Boltzmann equation in PET-MAD, on a structure that the potential relaxed and DFT didn't gives Be4SeS3 (space group P-43m, No. 215) (temperature: 300) a mean lattice thermal conductivity at 300 K by the Boltzmann equation in a learned potential of 68.92 W/(m K), a lattice thermal conductivity in its best direction at 300 K by the Boltzmann equation in a learned potential of 68.92 W/(m K), a lattice thermal conductivity in its worst direction at 300 K by the Boltzmann equation in a learned potential of 68.92 W/(m K), a ratio of the best direction's lattice thermal conductivity to the worst's at 300 K by the Boltzmann equation in a learned potential of 1.00, a mean lattice thermal conductivity with one isotope of each element at 300 K by the Boltzmann equation in a learned potential of 83.69 W/(m K) and a mean width of the phonons, as a share of their frequency, at 300 K by the Boltzmann equation in a learned potential of 0.30 %.
Boltzmann equation in PET-MAD, on a structure that the potential relaxed and DFT didn't gives BaSn7S8 (space group Cm, No. 8) (temperature: 300) a mean lattice thermal conductivity at 300 K by the Boltzmann equation in a learned potential of 0.92 W/(m K), a lattice thermal conductivity in its best direction at 300 K by the Boltzmann equation in a learned potential of 1.29 W/(m K), a lattice thermal conductivity in its worst direction at 300 K by the Boltzmann equation in a learned potential of 0.46 W/(m K), a ratio of the best direction's lattice thermal conductivity to the worst's at 300 K by the Boltzmann equation in a learned potential of 2.82, a mean lattice thermal conductivity with one isotope of each element at 300 K by the Boltzmann equation in a learned potential of 0.92 W/(m K) and a mean width of the phonons, as a share of their frequency, at 300 K by the Boltzmann equation in a learned potential of 4.99 %.
Boltzmann equation in PET-MAD, on a structure that the potential relaxed and DFT didn't predicts that NaSnP (space group P63mc, No. 186) (temperature: 300) has a mean lattice thermal conductivity at 300 K by the Boltzmann equation in a learned potential of 5.22 W/(m K), a lattice thermal conductivity in its best direction at 300 K by the Boltzmann equation in a learned potential of 6.75 W/(m K), a lattice thermal conductivity in its worst direction at 300 K by the Boltzmann equation in a learned potential of 2.17 W/(m K), a ratio of the best direction's lattice thermal conductivity to the worst's at 300 K by the Boltzmann equation in a learned potential of 3.11, a mean lattice thermal conductivity with one isotope of each element at 300 K by the Boltzmann equation in a learned potential of 5.52 W/(m K) and a mean width of the phonons, as a share of their frequency, at 300 K by the Boltzmann equation in a learned potential of 2.82 %.
Boltzmann equation in PET-MAD, on a structure that the potential relaxed and DFT didn't predicts that MgSnP2 (space group I-42d, No. 122) (temperature: 300) has a mean lattice thermal conductivity at 300 K by the Boltzmann equation in a learned potential of 16.25 W/(m K), a lattice thermal conductivity in its best direction at 300 K by the Boltzmann equation in a learned potential of 17.06 W/(m K), a lattice thermal conductivity in its worst direction at 300 K by the Boltzmann equation in a learned potential of 15.84 W/(m K), a ratio of the best direction's lattice thermal conductivity to the worst's at 300 K by the Boltzmann equation in a learned potential of 1.08, a mean lattice thermal conductivity with one isotope of each element at 300 K by the Boltzmann equation in a learned potential of 17.07 W/(m K) and a mean width of the phonons, as a share of their frequency, at 300 K by the Boltzmann equation in a learned potential of 0.74 %.
Boltzmann equation in PET-MAD, on a structure that the potential relaxed and DFT didn't predicts that Pt3SnO8 (space group R-3m, No. 166) (temperature: 300) has a mean lattice thermal conductivity at 300 K by the Boltzmann equation in a learned potential of 47.09 W/(m K), a lattice thermal conductivity in its best direction at 300 K by the Boltzmann equation in a learned potential of 49.09 W/(m K), a lattice thermal conductivity in its worst direction at 300 K by the Boltzmann equation in a learned potential of 43.07 W/(m K), a ratio of the best direction's lattice thermal conductivity to the worst's at 300 K by the Boltzmann equation in a learned potential of 1.14, a mean lattice thermal conductivity with one isotope of each element at 300 K by the Boltzmann equation in a learned potential of 49.01 W/(m K) and a mean width of the phonons, as a share of their frequency, at 300 K by the Boltzmann equation in a learned potential of 0.35 %.
Boltzmann equation in PET-MAD, on a structure that the potential relaxed and DFT didn't gives BaCu2SiTe4 (space group P3121, No. 152) (temperature: 300) a mean lattice thermal conductivity at 300 K by the Boltzmann equation in a learned potential of 1.11 W/(m K), a lattice thermal conductivity in its best direction at 300 K by the Boltzmann equation in a learned potential of 1.17 W/(m K), a lattice thermal conductivity in its worst direction at 300 K by the Boltzmann equation in a learned potential of 1.08 W/(m K), a ratio of the best direction's lattice thermal conductivity to the worst's at 300 K by the Boltzmann equation in a learned potential of 1.08, a mean lattice thermal conductivity with one isotope of each element at 300 K by the Boltzmann equation in a learned potential of 1.13 W/(m K) and a mean width of the phonons, as a share of their frequency, at 300 K by the Boltzmann equation in a learned potential of 2.42 %.
Boltzmann equation in PET-MAD, on a structure that the potential relaxed and DFT didn't predicts that Sr8Ag3Ga7Ge36 (space group R3, No. 146) (temperature: 300) has a mean lattice thermal conductivity at 300 K by the Boltzmann equation in a learned potential of 0.38 W/(m K), a lattice thermal conductivity in its best direction at 300 K by the Boltzmann equation in a learned potential of 0.39 W/(m K), a lattice thermal conductivity in its worst direction at 300 K by the Boltzmann equation in a learned potential of 0.38 W/(m K), a ratio of the best direction's lattice thermal conductivity to the worst's at 300 K by the Boltzmann equation in a learned potential of 1.01, a mean lattice thermal conductivity with one isotope of each element at 300 K by the Boltzmann equation in a learned potential of 0.39 W/(m K) and a mean width of the phonons, as a share of their frequency, at 300 K by the Boltzmann equation in a learned potential of 5.27 %.
Boltzmann equation in PET-MAD, on a structure that the potential relaxed and DFT didn't predicts that K2NiO2 (space group Immm, No. 71) (temperature: 300) has a mean lattice thermal conductivity at 300 K by the Boltzmann equation in a learned potential of 6.58 W/(m K), a lattice thermal conductivity in its best direction at 300 K by the Boltzmann equation in a learned potential of 15.02 W/(m K), a lattice thermal conductivity in its worst direction at 300 K by the Boltzmann equation in a learned potential of 1.73 W/(m K), a ratio of the best direction's lattice thermal conductivity to the worst's at 300 K by the Boltzmann equation in a learned potential of 8.67, a mean lattice thermal conductivity with one isotope of each element at 300 K by the Boltzmann equation in a learned potential of 6.68 W/(m K) and a mean width of the phonons, as a share of their frequency, at 300 K by the Boltzmann equation in a learned potential of 2.86 %.
Boltzmann equation in PET-OMat, on a structure that the potential relaxed and DFT didn't predicts that BaNd2MgO5 (space group Immm, No. 71) (temperature: 300) has a mean lattice thermal conductivity at 300 K by the Boltzmann equation in a learned potential of 2.40 W/(m K), a lattice thermal conductivity in its best direction at 300 K by the Boltzmann equation in a learned potential of 3.25 W/(m K), a lattice thermal conductivity in its worst direction at 300 K by the Boltzmann equation in a learned potential of 1.72 W/(m K), a ratio of the best direction's lattice thermal conductivity to the worst's at 300 K by the Boltzmann equation in a learned potential of 1.89, a mean lattice thermal conductivity with one isotope of each element at 300 K by the Boltzmann equation in a learned potential of 2.41 W/(m K) and a mean width of the phonons, as a share of their frequency, at 300 K by the Boltzmann equation in a learned potential of 5.69 %.
Boltzmann equation in PET-OMat, on a structure that the potential relaxed and DFT didn't predicts that Cr2F5 (space group C2/c, No. 15) (temperature: 300) has a mean lattice thermal conductivity at 300 K by the Boltzmann equation in a learned potential of 2.96 W/(m K), a lattice thermal conductivity in its best direction at 300 K by the Boltzmann equation in a learned potential of 3.88 W/(m K), a lattice thermal conductivity in its worst direction at 300 K by the Boltzmann equation in a learned potential of 1.81 W/(m K), a ratio of the best direction's lattice thermal conductivity to the worst's at 300 K by the Boltzmann equation in a learned potential of 2.15, a mean lattice thermal conductivity with one isotope of each element at 300 K by the Boltzmann equation in a learned potential of 2.97 W/(m K) and a mean width of the phonons, as a share of their frequency, at 300 K by the Boltzmann equation in a learned potential of 4.48 %.
Boltzmann equation in PET-OMat, on a structure that the potential relaxed and DFT didn't predicts that ScAl2V8B11O33 (space group P321, No. 150) (temperature: 300) has a mean lattice thermal conductivity at 300 K by the Boltzmann equation in a learned potential of 13.27 W/(m K), a mean lattice thermal conductivity with one isotope of each element at 300 K by the Boltzmann equation in a learned potential of 13.40 W/(m K), a mean width of the phonons, as a share of their frequency, at 300 K by the Boltzmann equation in a learned potential of 0.82 %, a share of the lattice thermal conductivity that is tunnelling between modes at 300 K by the Boltzmann equation in a learned potential of 7.05 %, a share of the heat-carrying phonons' scattering that is by four-phonon collisions at 300 K by the Boltzmann equation in a learned potential of 3.4 % and a free path beyond which half of the heat is carried at 300 K by the Boltzmann equation in a learned potential of 37.5 nm.
Boltzmann equation in PET-MAD, on a structure that the potential relaxed and DFT didn't gives Zn3Al2Si7Se4 (space group P-4m2, No. 115) (temperature: 300, grain: 20) a mean lattice thermal conductivity at 300 K by the Boltzmann equation in a learned potential of 13.94 W/(m K), a lattice thermal conductivity in its best direction at 300 K by the Boltzmann equation in a learned potential of 16.94 W/(m K), a lattice thermal conductivity in its worst direction at 300 K by the Boltzmann equation in a learned potential of 7.93 W/(m K), a ratio of the best direction's lattice thermal conductivity to the worst's at 300 K by the Boltzmann equation in a learned potential of 2.14, a mean lattice thermal conductivity with one isotope of each element at 300 K by the Boltzmann equation in a learned potential of 14.63 W/(m K) and a mean width of the phonons, as a share of their frequency, at 300 K by the Boltzmann equation in a learned potential of 0.62 %.
Boltzmann equation in PET-MAD, on a structure that the potential relaxed and DFT didn't gives Te2O5 (space group P21, No. 4) (temperature: 300) a mean lattice thermal conductivity at 300 K by the Boltzmann equation in a learned potential of 5.77 W/(m K), a lattice thermal conductivity in its best direction at 300 K by the Boltzmann equation in a learned potential of 8.46 W/(m K), a lattice thermal conductivity in its worst direction at 300 K by the Boltzmann equation in a learned potential of 2.29 W/(m K), a ratio of the best direction's lattice thermal conductivity to the worst's at 300 K by the Boltzmann equation in a learned potential of 3.69, a mean lattice thermal conductivity with one isotope of each element at 300 K by the Boltzmann equation in a learned potential of 5.84 W/(m K) and a mean width of the phonons, as a share of their frequency, at 300 K by the Boltzmann equation in a learned potential of 1.65 %.
Boltzmann equation in PET-OMat, on a structure that the potential relaxed and DFT didn't predicts that NiGeO3 (space group C2/c) (temperature: 300) (remark: without scattering by spins) has a mean lattice thermal conductivity at 300 K by the Boltzmann equation in a learned potential of 10.24 W/(m K), a lattice thermal conductivity in its best direction at 300 K by the Boltzmann equation in a learned potential of 14.24 W/(m K), a lattice thermal conductivity in its worst direction at 300 K by the Boltzmann equation in a learned potential of 8.10 W/(m K), a ratio of the best direction's lattice thermal conductivity to the worst's at 300 K by the Boltzmann equation in a learned potential of 1.76, a mean lattice thermal conductivity with one isotope of each element at 300 K by the Boltzmann equation in a learned potential of 10.42 W/(m K) and a lattice thermal conductivity along a at 300 K by the Boltzmann equation in a learned potential of 8.45 W/(m K).
Boltzmann equation in PET-MAD, on a structure that the potential relaxed and DFT didn't gives InGa3N4 (space group P-43m, No. 215) (temperature: 300) a mean lattice thermal conductivity at 300 K by the Boltzmann equation in a learned potential of 92.74 W/(m K), a lattice thermal conductivity in its best direction at 300 K by the Boltzmann equation in a learned potential of 92.74 W/(m K), a lattice thermal conductivity in its worst direction at 300 K by the Boltzmann equation in a learned potential of 92.74 W/(m K), a ratio of the best direction's lattice thermal conductivity to the worst's at 300 K by the Boltzmann equation in a learned potential of 1.00, a mean lattice thermal conductivity with one isotope of each element at 300 K by the Boltzmann equation in a learned potential of 104.89 W/(m K) and a mean width of the phonons, as a share of their frequency, at 300 K by the Boltzmann equation in a learned potential of 0.20 %. When In0.25Ga0.75N (alloy, P63mc) is measured, the thermal conductivity is 2.8 W/(m K) (film, 608 nm, 295 K, time-domain thermoreflectance).
Boltzmann equation in PET-MAD, on a structure that the potential relaxed and DFT didn't gives Au3Ge2Si3P6 (space group I-43m) (temperature: 300) a mean lattice thermal conductivity at 300 K by the Boltzmann equation in a learned potential of 0.49 W/(m K), a lattice thermal conductivity in its best direction at 300 K by the Boltzmann equation in a learned potential of 0.49 W/(m K), a lattice thermal conductivity in its worst direction at 300 K by the Boltzmann equation in a learned potential of 0.49 W/(m K), a ratio of the best direction's lattice thermal conductivity to the worst's at 300 K by the Boltzmann equation in a learned potential of 1.00, a mean lattice thermal conductivity with one isotope of each element at 300 K by the Boltzmann equation in a learned potential of 0.50 W/(m K) and a mean width of the phonons, as a share of their frequency, at 300 K by the Boltzmann equation in a learned potential of 5.90 %.
Boltzmann equation in PET-MAD, on a structure that the potential relaxed and DFT didn't predicts that KNaTaNbO4 (space group P3m1, No. 156) (temperature: 300) has a mean lattice thermal conductivity at 300 K by the Boltzmann equation in a learned potential of 23.74 W/(m K), a lattice thermal conductivity in its best direction at 300 K by the Boltzmann equation in a learned potential of 33.40 W/(m K), a lattice thermal conductivity in its worst direction at 300 K by the Boltzmann equation in a learned potential of 4.41 W/(m K), a ratio of the best direction's lattice thermal conductivity to the worst's at 300 K by the Boltzmann equation in a learned potential of 7.57, a mean lattice thermal conductivity with one isotope of each element at 300 K by the Boltzmann equation in a learned potential of 24.04 W/(m K) and a mean width of the phonons, as a share of their frequency, at 300 K by the Boltzmann equation in a learned potential of 0.83 %.
Boltzmann equation in PET-MAD, on a structure that the potential relaxed and DFT didn't predicts that Li2BeSiS4 (space group I-4) (temperature: 300) has a mean lattice thermal conductivity at 300 K by the Boltzmann equation in a learned potential of 14.92 W/(m K), a lattice thermal conductivity in its best direction at 300 K by the Boltzmann equation in a learned potential of 16.14 W/(m K), a lattice thermal conductivity in its worst direction at 300 K by the Boltzmann equation in a learned potential of 14.30 W/(m K), a ratio of the best direction's lattice thermal conductivity to the worst's at 300 K by the Boltzmann equation in a learned potential of 1.13, a mean lattice thermal conductivity with one isotope of each element at 300 K by the Boltzmann equation in a learned potential of 15.16 W/(m K) and a mean width of the phonons, as a share of their frequency, at 300 K by the Boltzmann equation in a learned potential of 0.94 %.
Boltzmann equation in PET-MAD, on a structure that the potential relaxed and DFT didn't gives Mg2PtTiO6 (space group R3) (temperature: 300) a mean lattice thermal conductivity at 300 K by the Boltzmann equation in a learned potential of 9.55 W/(m K), a lattice thermal conductivity in its best direction at 300 K by the Boltzmann equation in a learned potential of 9.87 W/(m K), a lattice thermal conductivity in its worst direction at 300 K by the Boltzmann equation in a learned potential of 8.91 W/(m K), a ratio of the best direction's lattice thermal conductivity to the worst's at 300 K by the Boltzmann equation in a learned potential of 1.11, a mean lattice thermal conductivity with one isotope of each element at 300 K by the Boltzmann equation in a learned potential of 9.61 W/(m K) and a mean width of the phonons, as a share of their frequency, at 300 K by the Boltzmann equation in a learned potential of 1.58 %.
Boltzmann equation in PET-MAD, on a structure that the potential relaxed and DFT didn't gives LaMgAsO (space group P4/nmm, No. 129) (temperature: 300) a mean lattice thermal conductivity at 300 K by the Boltzmann equation in a learned potential of 9.36 W/(m K), a lattice thermal conductivity in its best direction at 300 K by the Boltzmann equation in a learned potential of 12.32 W/(m K), a lattice thermal conductivity in its worst direction at 300 K by the Boltzmann equation in a learned potential of 3.45 W/(m K), a ratio of the best direction's lattice thermal conductivity to the worst's at 300 K by the Boltzmann equation in a learned potential of 3.57, a mean lattice thermal conductivity with one isotope of each element at 300 K by the Boltzmann equation in a learned potential of 9.62 W/(m K) and a mean width of the phonons, as a share of their frequency, at 300 K by the Boltzmann equation in a learned potential of 1.39 %.
Boltzmann equation in PET-OMAD, on a structure that the potential relaxed and DFT didn't gives ZnTeO3 (space group Pbca, No. 61) (temperature: 300) a mean lattice thermal conductivity at 300 K by the Boltzmann equation in a learned potential of 1.44 W/(m K), a lattice thermal conductivity in its best direction at 300 K by the Boltzmann equation in a learned potential of 1.92 W/(m K), a lattice thermal conductivity in its worst direction at 300 K by the Boltzmann equation in a learned potential of 0.99 W/(m K), a ratio of the best direction's lattice thermal conductivity to the worst's at 300 K by the Boltzmann equation in a learned potential of 1.95, a mean lattice thermal conductivity with one isotope of each element at 300 K by the Boltzmann equation in a learned potential of 1.44 W/(m K) and a mean width of the phonons, as a share of their frequency, at 300 K by the Boltzmann equation in a learned potential of 4.66 %.
Boltzmann equation in PET-MAD, on a structure that the potential relaxed and DFT didn't predicts that SrB2C8 (space group Pnna) (temperature: 300) has a mean lattice thermal conductivity at 300 K by the Boltzmann equation in a learned potential of 48.79 W/(m K), a mean lattice thermal conductivity with one isotope of each element at 300 K by the Boltzmann equation in a learned potential of 56.10 W/(m K), a mean width of the phonons, as a share of their frequency, at 300 K by the Boltzmann equation in a learned potential of 0.80 %, a share of the lattice thermal conductivity that is tunnelling between modes at 300 K by the Boltzmann equation in a learned potential of 2.10 %, a share of the heat-carrying phonons' scattering that is by four-phonon collisions at 300 K by the Boltzmann equation in a learned potential of 3.7 % and a free path beyond which half of the heat is carried at 300 K by the Boltzmann equation in a learned potential of 45.8 nm.
Boltzmann equation in PET-MAD, on a structure that the potential relaxed and DFT didn't gives BaThTe3 (space group Cmcm, No. 63) (temperature: 300) a mean lattice thermal conductivity at 300 K by the Boltzmann equation in a learned potential of 1.76 W/(m K), a lattice thermal conductivity in its best direction at 300 K by the Boltzmann equation in a learned potential of 2.39 W/(m K), a lattice thermal conductivity in its worst direction at 300 K by the Boltzmann equation in a learned potential of 0.92 W/(m K), a ratio of the best direction's lattice thermal conductivity to the worst's at 300 K by the Boltzmann equation in a learned potential of 2.61, a mean lattice thermal conductivity with one isotope of each element at 300 K by the Boltzmann equation in a learned potential of 1.78 W/(m K) and a mean width of the phonons, as a share of their frequency, at 300 K by the Boltzmann equation in a learned potential of 1.60 %.
Boltzmann equation in PET-MAD, on a structure that the potential relaxed and DFT didn't predicts that AgScSe2 (space group P-3m1, No. 164) (temperature: 300) has a mean lattice thermal conductivity at 300 K by the Boltzmann equation in a learned potential of 1.13 W/(m K), a lattice thermal conductivity in its best direction at 300 K by the Boltzmann equation in a learned potential of 1.33 W/(m K), a lattice thermal conductivity in its worst direction at 300 K by the Boltzmann equation in a learned potential of 0.72 W/(m K), a ratio of the best direction's lattice thermal conductivity to the worst's at 300 K by the Boltzmann equation in a learned potential of 1.86, a mean lattice thermal conductivity with one isotope of each element at 300 K by the Boltzmann equation in a learned potential of 1.13 W/(m K) and a mean width of the phonons, as a share of their frequency, at 300 K by the Boltzmann equation in a learned potential of 7.50 %.
Boltzmann equation in PET-MAD, on a structure that the potential relaxed and DFT didn't predicts that BaMg2Ga2N4 (space group P42/m) (temperature: 300) has a mean lattice thermal conductivity at 300 K by the Boltzmann equation in a learned potential of 6.94 W/(m K), a mean lattice thermal conductivity with one isotope of each element at 300 K by the Boltzmann equation in a learned potential of 7.07 W/(m K), a mean width of the phonons, as a share of their frequency, at 300 K by the Boltzmann equation in a learned potential of 1.30 %, a share of the lattice thermal conductivity that is tunnelling between modes at 300 K by the Boltzmann equation in a learned potential of 4.00 %, a share of the heat-carrying phonons' scattering that is by four-phonon collisions at 300 K by the Boltzmann equation in a learned potential of 7.0 % and a free path beyond which half of the heat is carried at 300 K by the Boltzmann equation in a learned potential of 41.8 nm.
Boltzmann equation in PET-MAD, on a structure that the potential relaxed and DFT didn't predicts that Tl2AgGa3Al4S12 (space group P21, No. 4) (temperature: 300) has a mean lattice thermal conductivity at 300 K by the Boltzmann equation in a learned potential of 0.42 W/(m K), a lattice thermal conductivity in its best direction at 300 K by the Boltzmann equation in a learned potential of 0.51 W/(m K), a lattice thermal conductivity in its worst direction at 300 K by the Boltzmann equation in a learned potential of 0.33 W/(m K), a ratio of the best direction's lattice thermal conductivity to the worst's at 300 K by the Boltzmann equation in a learned potential of 1.56, a mean lattice thermal conductivity with one isotope of each element at 300 K by the Boltzmann equation in a learned potential of 0.42 W/(m K) and a mean width of the phonons, as a share of their frequency, at 300 K by the Boltzmann equation in a learned potential of 3.84 %.
Boltzmann equation in PET-MAD, on a structure that the potential relaxed and DFT didn't predicts that MgIn2Ga2O7 (space group P63mc, No. 186) (temperature: 300) has a mean lattice thermal conductivity at 300 K by the Boltzmann equation in a learned potential of 15.39 W/(m K), a mean lattice thermal conductivity with one isotope of each element at 300 K by the Boltzmann equation in a learned potential of 15.59 W/(m K), a mean width of the phonons, as a share of their frequency, at 300 K by the Boltzmann equation in a learned potential of 1.35 %, a share of the lattice thermal conductivity that is tunnelling between modes at 300 K by the Boltzmann equation in a learned potential of 2.46 %, a share of the heat-carrying phonons' scattering that is by four-phonon collisions at 300 K by the Boltzmann equation in a learned potential of 3.4 % and a free path beyond which half of the heat is carried at 300 K by the Boltzmann equation in a learned potential of 40.7 nm.
Boltzmann equation in PET-MAD, on a structure that the potential relaxed and DFT didn't predicts that CsTlBa2V2O8 (space group P21, No. 4) (temperature: 300) has a mean lattice thermal conductivity at 300 K by the Boltzmann equation in a learned potential of 0.55 W/(m K), a lattice thermal conductivity in its best direction at 300 K by the Boltzmann equation in a learned potential of 0.64 W/(m K), a lattice thermal conductivity in its worst direction at 300 K by the Boltzmann equation in a learned potential of 0.47 W/(m K), a ratio of the best direction's lattice thermal conductivity to the worst's at 300 K by the Boltzmann equation in a learned potential of 1.37, a mean lattice thermal conductivity with one isotope of each element at 300 K by the Boltzmann equation in a learned potential of 0.55 W/(m K) and a mean width of the phonons, as a share of their frequency, at 300 K by the Boltzmann equation in a learned potential of 7.59 %.
Boltzmann equation in PET-MAD, on a structure that the potential relaxed and DFT didn't gives Rb2Si4O9 (space group P-1, No. 2) (temperature: 300) a mean lattice thermal conductivity at 300 K by the Boltzmann equation in a learned potential of 0.77 W/(m K), a lattice thermal conductivity in its best direction at 300 K by the Boltzmann equation in a learned potential of 1.00 W/(m K), a lattice thermal conductivity in its worst direction at 300 K by the Boltzmann equation in a learned potential of 0.37 W/(m K), a ratio of the best direction's lattice thermal conductivity to the worst's at 300 K by the Boltzmann equation in a learned potential of 2.74, a mean lattice thermal conductivity with one isotope of each element at 300 K by the Boltzmann equation in a learned potential of 0.77 W/(m K) and a mean width of the phonons, as a share of their frequency, at 300 K by the Boltzmann equation in a learned potential of 7.89 %.
Boltzmann equation in PET-MAD, on a structure that the potential relaxed and DFT didn't gives YBO3 (space group C2/c, No. 15) (temperature: 300) a mean lattice thermal conductivity at 300 K by the Boltzmann equation in a learned potential of 6.38 W/(m K), a lattice thermal conductivity in its best direction at 300 K by the Boltzmann equation in a learned potential of 7.26 W/(m K), a lattice thermal conductivity in its worst direction at 300 K by the Boltzmann equation in a learned potential of 5.79 W/(m K), a ratio of the best direction's lattice thermal conductivity to the worst's at 300 K by the Boltzmann equation in a learned potential of 1.25, a mean lattice thermal conductivity with one isotope of each element at 300 K by the Boltzmann equation in a learned potential of 6.39 W/(m K) and a mean width of the phonons, as a share of their frequency, at 300 K by the Boltzmann equation in a learned potential of 1.70 %.
Boltzmann equation in PET-MAD, on a structure that the potential relaxed and DFT didn't gives Li12N2Cl3F3 (space group Ia-3d, No. 230) (temperature: 300) a mean lattice thermal conductivity at 300 K by the Boltzmann equation in a learned potential of 1.58 W/(m K), a lattice thermal conductivity in its best direction at 300 K by the Boltzmann equation in a learned potential of 1.58 W/(m K), a lattice thermal conductivity in its worst direction at 300 K by the Boltzmann equation in a learned potential of 1.58 W/(m K), a ratio of the best direction's lattice thermal conductivity to the worst's at 300 K by the Boltzmann equation in a learned potential of 1.00, a mean lattice thermal conductivity with one isotope of each element at 300 K by the Boltzmann equation in a learned potential of 1.58 W/(m K) and a mean width of the phonons, as a share of their frequency, at 300 K by the Boltzmann equation in a learned potential of 6.34 %.
Boltzmann equation in PET-MAD, on a structure that the potential relaxed and DFT didn't gives ScGe2SbTe6 (space group R3) (temperature: 300) a mean lattice thermal conductivity at 300 K by the Boltzmann equation in a learned potential of 3.18 W/(m K), a lattice thermal conductivity in its best direction at 300 K by the Boltzmann equation in a learned potential of 4.44 W/(m K), a lattice thermal conductivity in its worst direction at 300 K by the Boltzmann equation in a learned potential of 0.66 W/(m K), a ratio of the best direction's lattice thermal conductivity to the worst's at 300 K by the Boltzmann equation in a learned potential of 6.77, a mean lattice thermal conductivity with one isotope of each element at 300 K by the Boltzmann equation in a learned potential of 3.23 W/(m K) and a mean width of the phonons, as a share of their frequency, at 300 K by the Boltzmann equation in a learned potential of 1.30 %.